{"formula": "NbWV2S8", "sg": "P3m1, No. 156", "xc": "vdW-DF-C09", "density of states within about 0.4 eV of the Fermi level [states/eV per atom]": 0.451, "spin polarisation near the Fermi level [%]": -14.85, "largest spin moment on one atom [μB]": 0.774}
{"formula": "Ti3Mo5", "sg": "Im-3m, No. 229", "xc": "SCAN+rVV10", "volume [Å³/atom]": 15.4}
{"formula": "Fr2ScAgCl6(1 1 0) surface", "sg": "Fm-3m, No. 225", "case": "14.7 Å thin film", "xc": "HSE", "electron affinity [eV]": 2.95}
{"formula": "CaLaCo4Ge4", "sg": "P4/mmm, No. 123", "case": "Y on the La site, substituted fraction x = 1/4", "xc": "r²SCAN", "substitution energy [eV]": -0.13}
{"formula": "CaSn2O3", "sg": "Pnma", "case": "N substituting for O (site 2 of 2), 8.33% N", "xc": "vdW-DF2", "net spin moment of the cell [μB]": 1, "largest spin moment on one atom [μB]": 0.325}
{"formula": "LiAuP2", "sg": "Cc, No. 9", "case": "Zn on the Au site, substituted fraction x = 1/10", "xc": "GGA-PBEsol", "calculated gap between filled and empty levels [eV]": 0.000}
{"formula": "Hf2Ta3", "sg": "C2/m, No. 12", "xc": "PET-OMat-S (machine-learned potential)", "shear modulus (Hill average) [GPa]": 31.53, "Young's modulus (Hill average) [GPa]": 87.78, "Poisson's ratio (Hill average)": 0.392, "longitudinal speed of sound in a polycrystal [km/s]": 3.423, "transverse speed of sound in a polycrystal [km/s]": 1.444, "elastic Debye temperature [K]": 179.8, "experiment": "Hf2Ta3 (alloy, Im-3m): Debye temperature 170.9 K (calorimetric, T^3 term of low-temperature heat capacity)"}
{"formula": "Ti4MoIr3", "sg": "Fmmm, No. 69", "xc": "GGA-PBEsol", "calculated band gap [eV]": 0.00}
{"formula": "BaIrGaO6", "sg": "P312", "case": "(11-20) surface, 5.2 Å film", "xc": "HSE", "calculated band gap [eV]": 2.06}
{"formula": "CrCuMn2O4F4", "sg": "Immm, No. 71", "xc": "r2SCAN+rVV10", "volume [Å³/atom]": 10.5}
{"formula": "Ta4WC5(1 1 0) surface", "sg": "I4/mmm, No. 139", "case": "8.8 Å thin film", "xc": "HSE", "work function [eV]": 3.64}
{"formula": "NbCo2Ni", "sg": "R-3m", "xc": "r²SCAN", "remark": "doubtful", "bulk modulus [GPa]": 227}